Calculated properties

ZnAl2O4 (space group Cmcm)
functional: PBEsol
formation enthalpy: -2.57 eV/atom
experiment: ZnAl2O4 (cubic, Fd-3m): formation enthalpy = -2071.1 kJ/mol (298 K)

Cd6 S2 Se1 Te3 (space group Cm)
functional: vdW-DF
formation enthalpy: -0.59 eV/atom

Fe1 S1 (space group P4/nmm)
functional: PBE+D3(BJ)
formation enthalpy: -0.59 eV/atom
experiment: Fe1 S1 (α, iron-rich pyrrhotite): formation enthalpy = -100 kJ/mol

In4ScAlAs6 (space group P3m1)
functional: r2SCAN
formation enthalpy: -0.53 eV/atom

Ge2 Sc2 Se1 Te4 (space group Cm)
functional: PET-OMat-S (machine-learned potential)
formation enthalpy: -0.73 eV/atom

Hf1 Pt1 S2 Te2 (space group Pm)
functional: rev-vdW-DF2
formation enthalpy: -0.77 eV/atom

As1 Ca6 N1 Sb2 (space group Fm-3m)
functional: WC
formation enthalpy: -1.19 eV/atom

Au2 Br1 Cs2 I5 (space group Fmm2)
functional: PBE+D3(BJ)
remark: doubtful: it includes the strain energy of another functional's geometry
formation enthalpy: -0.97 eV/atom

Co1 Cu1 Sn2 (space group P-3m1)
functional: LAK
remark: doubtful: it includes the strain energy of another functional's geometry
formation enthalpy: 0.28 eV/atom

Ge1 Sb2 Te4 (space group R3m)
functional: LDA
remark: doubtful: it includes the strain energy of another functional's geometry
formation enthalpy: -0.08 eV/atom
experiment: Ge1 Sb2 Te4 (layered tetradymite-like, R-3m): formation enthalpy = -79.14 kJ/mol (298 K, silver-saturated, extrapolated from 455-505 K, EMF of galvanic cells)

O2 Pb1 Sn1 (space group Pmma)
functional: revTPSS
remark: doubtful: it includes the strain energy of another functional's geometry
formation enthalpy: -1.30 eV/atom

Cd1 In4 Mg1 O8 (space group F-43m)
functional: revPBE+D3(BJ)
formation enthalpy: -1.58 eV/atom

In3Ga3Sb2As4 (space group Cm)
functional: r²SCAN+SOC
remark: doubtful: it includes the strain energy of another functional's geometry
formation enthalpy: -0.32 eV/atom

Ca1 Cr2 S4 (space group Fd-3m)
functional: PBE
formation enthalpy: -1.01 eV/atom

Br12 K1 Rb3 Se2 (space group P-4m2)
functional: PBEsol+D3(BJ)
remark: doubtful: it includes the strain energy of another functional's geometry
formation enthalpy: -1.33 eV/atom

InGa3Al4P6As2 (space group Pm)
functional: PBE+D3
remark: doubtful: it includes the strain energy of another functional's geometry
formation enthalpy: -0.47 eV/atom

Si3C2Sn (space group P3m1)
functional: PBEsol
remark: doubtful: it includes the strain energy of another functional's geometry
formation enthalpy: 0.53 eV/atom

BaBiO2Br (space group I4mm)
functional: PBEsol
formation enthalpy: -1.92 eV/atom

ScInAlGaN4 (space group P2/m)
functional: PBE
remark: doubtful: it includes the strain energy of another functional's geometry
formation enthalpy: -0.60 eV/atom

delta′-Ti2N (space group I41/amd)
functional: LDA
formation enthalpy: -1.67 eV/atom
experiment: Ti2N (P42/mnm): formation enthalpy = -397.4 kJ/mol, or -1.373 eV/atom (handbook value quoted as experimental)

MgZnO2 (space group I41/amd)
functional: LDA
remark: doubtful: it includes the strain energy of another functional's geometry
formation enthalpy: -2.19 eV/atom

Hf1 Se2 Te2 Zr1 (space group C2/m), 2D slab, 1-layer-thick film
functional: LDA
remark: doubtful: it includes the strain energy of another functional's geometry
formation enthalpy: -1.01 eV/atom

Co4 Hf1 Mo2 Nb1 Si4 (space group Pm)
functional: r2SCAN
remark: doubtful: it includes the strain energy of another functional's geometry
formation enthalpy: -0.61 eV/atom

ordered Sn0.75Si0.25C (space group P-43m)
functional: MACE-MPA-0 (machine-learned potential)
formation enthalpy: 0.50 eV/atom